Computed values

Calculations on ordered Cd$_{0.75}$Hg$_{0.25}$SbAs (R3m, rhombohedral) with PBEsol yield an average volume per atom of 24 A^3/atom.
Calculations on ordered BaAgAs$_{0.5}$Sb$_{0.5}$ (P$\bar{6}$m2, hexagonal) with PET-MAD-S 1.6 (machine-learned potential) yield a bulk modulus B$_{0}$ of 46 GPa.
With HSE06, we obtain for Ca$_{3}$MgC$_{6}$ (Pm, monoclinic) a calculated band gap of 1.8 eV.
Calculations on TaPbP (P4/nmm, tetragonal) with HSE06 yield a N(E) within ~0.2 eV of E$_{F}$ of 0.289 states/eV per atom.
Calculations on disodium hexafluorotitanate (Na$_{2}$TiF$_{6}$) (P$\bar{6}$2m, hexagonal) (constrained to the Na$_{2}$ZrF$_{6}$ lattice) with PBEsol (remark: doubtful: two programs disagree under PBEsol) yield a lowest zone-center optical phonon frequency (negative if imaginary) of -148.7 cm-1.
With M08-SO, we obtain for ordered Ga$_{0.75}$Al$_{0.25}$As$_{0.5}$Sb$_{0.5}$ (P3m1, trigonal) a calculated min. direct gap of 1.702 eV.
With HSE06, we obtain for barium monosilicide (BaSi) (Cmcm, orthorhombic) (remark: doubtful) an average Fermi velocity of 3.351 10⁵ m/s.
With HSE06, we obtain for LiNbO2 (P63/mmc) (+1% biaxial strain in the (10-10) plane) a lowest zone-center optical phonon frequency (negative if imaginary) of 62.78 cm-1.
With HSE06, we obtain for CuAgB2S4 (I-4) (+1.2% biaxial strain in the (100) plane) a lowest zone-center optical phonon frequency (negative if imaginary) of 65.45 cm-1.
Calculations on RbAuSeS$_{2}$ (C2/c, monoclinic) with r²SCAN yield a static ε$_{r}$ of 8.
With vdW-DF2, we obtain for Ga4AlN5 (I-4m2) an average volume per atom of 12 A^3/atom.
With MGGAC, we obtain for sodium metaborate (NaBO$_{2}$) (C2/c, monoclinic) a CBM effective mass of 0.59 m₀.
Calculations on Ta2Pt (I4/mcm) with HSE12 yield a calculated band gap of 0.0 eV.
Calculations on Ca$_{3}$MgCu$_{2}$ (P4/mmm, tetragonal) (under biaxial strain of -0.5% in the (100) plane) with r²SCAN yield an average volume per atom of 25 A^3/atom.
Calculations on ordered Zn$_{0.5}$Cd$_{0.5}$AlBr$_{4}$ (P1, triclinic) with HSE06+D3(BJ) yield an enthalpy of formation of -1.2 eV/atom.
With PBEsol, we obtain for Sc$_{2}$TeSeH$_{2}$ (P$\bar{6}$m2, hexagonal) an enthalpy of formation of -1.2 eV/atom.
With PBEsol, we obtain for Sr2MgZn (R3m) an average volume per atom of 37 A^3/atom.
Calculations on InSScSe3Zn (P1) with r2SCANh yield a calculated band gap of 2.9 eV.
With PET-OMAD-S+D3(BJ) (machine-learned potential), we obtain for PdSe$_{2}$Br$_{2}$Cl$_{4}$ (P$\bar{1}$, triclinic) (P = 4 GPa) (remark: without LO-TO splitting) a highest optical phonon frequency at Γ of 388 cm-1.
Calculations on Bi2TlO4F (C2/m) with PBEsol yield a directional harmonic mean hole mass ⟨1/m$_{h}$*⟩⁻¹ of 1.205 m₀.
Calculations on SrPdGe$_{3}$ (I4mm, tetragonal) with HSE06 yield a N(E) within ~0.2 eV of E$_{F}$ of 0.322 states/eV per atom.
With TASK, we obtain for PdNi$_{2}$Sn$_{4}$ (R$\bar{3}$m, rhombohedral) (P = 16 GPa) a calculated band gap of 0.0 eV.
Calculations on hcp elemental rhodium with PET-OMAD-S (machine-learned potential) yield an average volume per atom of 13 A^3/atom. Experimentally, Rh (Fm-3m) has a volume of 13.75 Å³/atom (diffraction).
With PBEsol, we obtain for Zr4Ti4SiGe3 (I4mm) a calculated band gap of 0.0 eV.